Simulation summary

Compound; Space group; System; observed; Functional; Remark; Result
WO3; Pm-3m; -; a = 3.772 Å (powder); DFT-r2SCAN; -; lattice parameter a 3.808 Å
LaPd2As2; I4/mmm; (100) surface, 8.7 Å film; bulk LaPd2As2 (ThCr2Si2 type, collapsed tetragonal, I4/mmm): band gap 0 eV (a metal, no gap); WC; -; computed band gap 0.00 eV
TaHfC2; Cm; -; -; r2SCAN+rVV10; -; electronic density of states near the Fermi level (within about 0.4 eV) 0.241 states/eV per atom
MoWTe4; Cm; two-dimensional structure, 2 layers; -; DFT-r2SCAN; doubtful; ionization potential 4.85 eV
AuSr2C; Cmcm; (001) surface plane, 7.5 Å film; -; DFT-PBEsol; -; "avg. NN distance rNN 2.672 Å; slab thickness d between the centres of the outermost atoms 5.186 Å; shortest nearest-neighbor distance 2.461 Å"
Cd4Te3Se; P-43m; -; -; DFT-PBE; -; computed band gap 0.47 eV
TaGeSi; P3212; -; -; DFT-PBE; -; electronic density of states near the Fermi level (within about 0.2 eV) 0.390 states/eV per atom
AgAlO2; P63/mmc; -; -; DFT-PBEsol; doubtful; hole effective mass (harmonic mean over directions) 2.035 m₀
zinc-blende CuCl; -; (110) surface plane, 7.5 Å film; -; DFT-r2SCAN; -; CBM depth below vacuum 3.45 eV
AlYO3; R-3c; (11-20) surface plane, 8.0 Å film; -; PBE0@PBE; -; computed minimum vertical band gap 6.274 eV
Pt5Rh3; I4/mmm; neutral Rh vacancy (next to 10 Pt and 2 Rh), 32-atom cell; -; DFT-r2SCAN; -; electronic density of states near the Fermi level (within about 0.4 eV) 1.518 states/eV per atom
WSSe; P-3m1; two-dimensional structure, 3 layers; WSSe (P3m1): optical gap 1.89 eV (film, 1 layer, 4 K, reflectance contrast and photoluminescence); DFT-r2SCAN; -; computed band gap 1.01 eV
tetragonal YOF; -; (100) surface plane, 5.7 Å film; -; PET-OMat-S (machine-learned potential); -; surface formation energy 1.08 J/m²
GaInP2; R-3m; (11-20) surface plane, 7.5 Å film; -; DFT (LDA); -; electronic density of states near the Fermi level (within about 0.2 eV) 0.347 states/eV per atom
MgGeO3; C2/m; neutral vacant O site (next to 3 Ge and 1 Mg), 30-atom cell; undoped MgGeO3 (Pbca): optical gap 5.68 eV (polycrystal, 295 K, diffuse reflectance); DFT-PBEsol; -; "computed largest energy gap near the Fermi level 2.648 eV; computed E_LUMO − E_HOMO 2.648 eV"
wurtzite GaN; P6_3mc; (10-10) surface plane, 8.4 Å film; -; DFT-PBE; -; surface formation energy 1.53 J/m²
GaInSb2; P3m1; -; -; SevenNet-0 (machine-learned potential); -; lowest zone-center optical phonon frequency (negative if imaginary) 41.33 1/cm
CdSbS2Cl; Pnma; -; volume 23.80 Å³/atom (293 K, diffraction); DFT-PBE; -; volume 24.6 A^3/atom
Zr2PbBaO6; P4/mmm; -; -; DFT-PBEsol; doubtful; hole effective mass (harmonic mean over directions) 1.601 m₀
chalcopyrite GaAgS2; -; -; band gap 2.7 eV (chalcopyrite, 298 K); HSE06@PBE; -; computed band gap 2.21 eV
rhombohedral SbI3; R-3; -; volume 42.20 Å³/atom (diffraction); PBE+D3(BJ); -; volume 40.3 A^3/atom
AlScO3 perovskite; -; (001) surface plane, 9.8 Å film; -; DFT-PBEsol; -; "avg. NN distance rNN 1.915 Å; slab thickness d between the centres of the outermost atoms 9.004 Å; shortest nearest-neighbor distance 1.837 Å"
bcc Ta; -; (110) surface plane, 4.6 Å film; -; DFT-PBEsol; -; "avg. NN distance rNN 2.688 Å; slab thickness d between the centres of the outermost atoms 2.129 Å; shortest nearest-neighbor distance 2.688 Å"
WCrCN; Pmm2; vanadium on the Cr site, 12.5% V; -; DFT-r2SCAN; -; electronic density of states near the Fermi level (within about 0.4 eV) 0.370 states/eV per atom